According to r2SCAN+D3(BJ), orthorhombic ScTlTe3 (Cmc2_1) (remark: doubtful: the gap is so narrow that the bands may be crossed or inverted) has a calculated direct gap Eg,dir of 0.229 eV.

According to PBEsol+SOC, hexagonal TaVGe (P-62m) has a net magnetic moment μ of 0.33 μB per atom.

When Rb2O (Fm-3m) is measured, the volume is 25.52 Å³/atom (diffraction). At the rMS-RPBEl level, antifluorite rubidium oxide shows an average volume per atom of 28.5 Å3/atom.

According to HSE06, tetragonal MgNi5Sn (P4/mmm) has an average volume per atom of 13.3 Å3/atom.

At the WC level, tetragonal RhNiCu3Al5 (P4mm) (biaxially strained by -1% in the (100) plane) shows a calculated energy gap of 0.00 eV.

At the HSE06 level, tetragonal HfRh6Sn (P4/mmm) (remark: doubtful: it includes the strain energy of another functional's geometry) shows a formation energy per atom of -0.71 eV/atom.

At the r2SCAN+rVV10 level, cubic Sr3PbO4 (Pm-3m) shows a calculated energy gap of 1.82 eV.

At the rMS-RPBEl level, monoclinic PbHg3TeSe3 (Cm) (remark: doubtful: it includes the strain energy of another functional's geometry) shows a formation energy per atom of -0.17 eV/atom.

According to r²SCAN, tetragonal Sc6CuAuAl4 (I4/mmm) has an average volume per atom of 19.0 Å3/atom.

At the r²SCAN level, trigonal PbSnZn2Te4 (P3m1) shows a formation energy per atom of -0.34 eV/atom.

According to SevenNet-l3i5 (machine-learned potential), orthorhombic RbSr2BiO5 (Immm) has an average volume per atom of 18.0 Å3/atom.

At the HISS level, orthorhombic ordered ZnGa0.5Al0.5 (Pmma) shows an average DOS within approximately ±0.2 eV of the Fermi level of 0.257 states/eV per atom.

According to rVV10, triclinic C6H11NSe5 (P1) (under an applied pressure of 4 GPa) (remark: doubtful) has a hole eff. mass (directional harmonic avg.) of 1.905 m_e.

According to PET-MAD-S 1.6 (machine-learned potential), orthorhombic Ta5B6 (Cmmm) has a formation energy per atom of -0.86 eV/atom.

At the PET-OMAD-S (machine-learned potential) level, monoclinic ordered In0.3Ga0.1Al0.6As0.6Sb0.4 (C2) (+2% uniaxial deformation along [100], cell otherwise fixed) shows a strain energy of 2.686 meV atom⁻¹ and an applied uniaxial stress (σ > 0 for tension) of 1.591 GPa.

According to PBEsol, hexagonal Nb2CrB6 (P6/mmm) (cell parameters taken from V2CrB6) has an average nearest-neighbour interatomic distance of 1.875 Å and an average of the 12 shortest interatomic distances from the Nb site of 2.288 Å.

At the MACE-MPA-0 (machine-learned potential) level, rhombohedral Ni3Cu2 (R-3m) shows a formation energy per atom of 0.01 eV/atom.

At the BLYP level, RhPtCuAl6 (P4mm) shows an average DOS within approximately ±0.2 eV of the Fermi level of 0.424 states/eV per atom.

In the lab, SnO2 (P42/mnm) shows a formation enthalpy of -1.995 eV/atom (298 K). At the r²SCAN level, orthorhombic tin dioxide (SnO2) (Pbca) shows a formation energy per atom of -1.84 eV/atom.

According to r²SCAN, orthorhombic FePtNiSi3 (Pmm2) has an average volume per atom of 13.6 Å3/atom.

At the SCAN level, tetragonal PbTaNO2 (P4mm) (cell parameters taken from CaTaNO2) (remark: doubtful) shows an effective mass of electrons of 0.60 m_e.

At the r²SCAN level, rhombohedral LiTi2C (R-3m) shows an average DOS within approximately ±0.2 eV of the Fermi level of 0.439 states/eV per atom, a Fermi velocity averaged over the Fermi surface of 3.013 10⁵ m/s, a spin polarization near the Fermi level of -61.88 % and a largest on-site spin moment of 0.276 μ_B.

At the r²SCAN level, YNiS3 (Pnma) shows an average DOS within approximately ±0.4 eV of the Fermi level of 0.410 states/eV per atom.

At the HSE06 level, UIr2Ge2 (I4/mmm) (+3% biaxial strain in the (001) plane, other dimensions held) (remark: not the ground state) shows an average DOS within approximately ±0.2 eV of the Fermi level of 0.306 states/eV per atom, a spin polarization near the Fermi level of 17.90 % and a largest on-site spin moment of 2.783 μ_B.